GaAl₄BN₆ (space group P3)
functional: HISS
computed maximum gap around the Fermi energy: 6.338 eV
computed energy gap between occupied and unoccupied states: 6.338 eV

CuAu-ordered copper indium sulfide (space group P4̄m2), substitutional Ta impurity at the In site, 1 in 8
functional: r2SCAN+SOC
computed maximum gap around the Fermi energy: 0.516 eV
computed energy gap between occupied and unoccupied states: 0.171 eV
measured: undoped CuInS2 (I-42d): band gap 1.5 eV (optical absorption and thermoreflectance)

Ca₂MgO₃ (space group P3̄m1), substitutional Ga impurity at the Mg site, 1 in 4
functional: hybrid DFT (HSE06)
computed maximum gap around the Fermi energy: 3.068 eV
computed energy gap between occupied and unoccupied states: 0.637 eV
total magnetic moment per cell: 1 μB
largest local spin magnetic moment μ_spin: 0.404 μB

ScZn₃AlO₆ (space group R3m), neutral O-site vacancy (site 2 of 6), 33-atom cell
functional: r2SCAN+rVV10
computed maximum gap around the Fermi energy: 2.986 eV
computed energy gap between occupied and unoccupied states: 2.986 eV

SnGe₅ (space group Cm), neutral Sn antisite on the Ge site (site 10 of 10), 36-atom cell
functional: hybrid DFT (HSE06)
remark: doubtful
computed maximum gap around the Fermi energy: 0.215 eV
computed energy gap between occupied and unoccupied states: 0.215 eV

beta-cristobalite silica (space group I4̄2d), substitutional vanadium impurity at the Si site, 1 in 16
functional: r2SCAN+D3(BJ)-ATM
remark: doubtful
computed maximum gap around the Fermi energy: 3.077 eV
measured: undoped SiO2 (phase not stated): band gap 9.0 eV (300 K)

Y₂CdSe₄ (space group I4₁/amd), substitutional Cl impurity at the Se site, 1 in 16
functional: N12
computed maximum gap around the Fermi energy: 0.730 eV
computed energy gap between occupied and unoccupied states: 0.000 eV

scheelite-type LuVO4 (space group I41/a), Ca substituting for Lu, 1 in 4
functional: hybrid DFT (HSE06)
computed maximum gap around the Fermi energy: 3.655 eV
computed energy gap between occupied and unoccupied states: 0.000 eV
total magnetic moment per cell: 0.988 μB
largest local spin magnetic moment μ_spin: 0.176 μB
measured: undoped LuVO4 (I41/amd): band gap 3.79 eV (normal-incidence reflectance maximum)